Computed values

DFT (PBE) run on CoPd (Cmmm), +2% uniaxial strain along [001] finished: magnetization M = 1.10 μB/atom [observed: unstrained CoPd (alloy, Fm-3m): saturation moment per atom = 1.165 μB (magnetic induction)]
PBEsol+D3(BJ) run on Janus SnSSe (P3m1) finished: average volume per atom = 22.5 Å³/atom
DFT (PBE) run on berlinite-type gallium(III) phosphate, under uniaxial strain of -1% in the [11-20] direction finished: a = 5.006 Å, unit-cell parameter c = 11.28 Å, crystal density = 3.373 g/cm³, mean nearest-neighbour (NN) spacing = 1.596 Å, minimum distance from O to its nearest neighbors = 1.546 Å, longest O bond length in the first coordination shell = 1.547 Å [observed: unstrained GaPO4 (trigonal (quartz form), P3121): density = 3.54 g/cm³ (X-ray density); unstrained GaPO4 (α-quartz homeotype, P3121): a = 4.901, c = 11.048 Å (single crystal, 298 K)]
r2SCAN meta-GGA run on TiNbN2 (P4/mmm, no. 123), +1.6% (110) biaxial strain (remark: doubtful) finished: average electron speed at the Fermi level = 7.345 10⁵ m/s
optB86b-vdW run on chromium tetraboride (Immm, no. 71), biaxially strained by +3% in the (010) plane, cell otherwise fixed finished: DOS near E_F (about ±0.2 eV) = 0.123 states/eV per atom
PW91 run on AuIn4 (I4/mmm, no. 139), in the CuIn4 lattice finished: DOS near E_F (about ±0.2 eV) = 0.398 states/eV per atom
rigid-ion Morse (force field) run on Li2O (Fm-3m), +0.8% biaxial strain in the (111) plane finished: energy difference ΔE with respect to the unstrained lattice = 0.755 meV per atom, average in-plane stress (tensile positive) = 1.816 GPa
DFT (PBEsol) run on HfCoNiSi2 (I-4m2, no. 119), under uniaxial strain of -0.5% in the [110] direction finished: mean strain normal to the load axis = 0.124 %
DFT (PBEsol) run on Sc2Ti2O7 (C2/m, no. 12), under uniaxial strain of +0.75% in the [100] direction finished: average volume per atom = 13.0 Å³/atom
DFT (PBEsol) run on Pb2RuHfO6 (I4/m, no. 87) finished: DOS near E_F (about ±0.2 eV) = 0.302 states/eV per atom, spin polarization near the Fermi level = -84.90 %, highest spin moment of any atom = 1.350 μ_B
DFT (PBE) run on Cu2In2S3Se (C2, no. 5), under uniaxial strain of +1% in the [010] direction finished: energy difference ΔE with respect to the unstrained lattice = 0.220 meV per atom, applied uniaxial stress (σ > 0 for tension) = 0.412 GPa
PBE+D3(BJ) run on ordered ZrS1.5Se0.5 (P-3m1, no. 164) (remark: doubtful) finished: DOS near E_F (about ±0.4 eV) = 0.245 states/eV per atom
DFT-LDA run on Ge2SbInS5 (P3m1) (remark: doubtful) finished: average electron effective mass = 0.73 m0
SevenNet-0 (machine-learned potential) run on Cu2Co3Pt (Cmmm, no. 65) finished: formation enthalpy = 0.16 eV atom⁻¹
DFT (PBEsol) run on Co2HfPt2 (I4/mmm) finished: crystal density = 15.02 g/cm³, mean nearest-neighbour (NN) spacing = 2.544 Å, a = 3.422 Å, unit-cell parameter c = 12.97 Å, ⟨d_NN⟩ (Pt site, 5-fold coordination) = 2.582 Å
r2SCAN meta-GGA run on In3GaSe4 (I-42m) finished: average volume per atom = 27.2 Å³/atom
DFT (PBE) run on SnGeSi10 (Cm, no. 8) finished: calculated min. direct gap = 0.853 eV
DFT (PBE) run on Ga3Al2PAs4 (R3m, no. 160) finished: minimum optical phonon frequency ω_min at the Γ point (imaginary modes negative) = 46.60 cm⁻¹
DFT (PBE) run on Zr2VN (P6_3/mmc, no. 194) finished: magnetization M = 0.33 μB/atom
optB88-vdW run on InGa3N3As (P3m1, no. 156) finished: average volume per atom = 15.8 Å³/atom
DFT (PBE) run on ordered HfS1.75Se0.25 (R3m, no. 160) finished: Hill shear modulus = 28.65 GPa, VRH-averaged elastic modulus E = 69.99 GPa, second-order elastic constant C11 = 82.43 GPa, second-order elastic constant C12 = 22.37 GPa, second-order elastic constant C13 = 18.88 GPa
MS2 run on ZrTaTi2Si4 (Pmmm, no. 47) (remark: doubtful: it includes the strain energy of another functional's geometry) finished: formation enthalpy = -0.37 eV atom⁻¹
DFT (PBEsol) run on Fe2Co2PtNi (P4mm), +3.6% biaxial strain in the (001) plane, other dimensions held finished: highest spin moment of any atom = 2.869 μ_B
GLLB-SC run on zinc-blende cadmium(II) telluride, under an applied pressure of 2 GPa finished: average electron effective mass = 0.09 m0 [observed: CdTe (zincblende, F-43m) at ambient pressure: electron mass = 0.1 m_e (300 K)]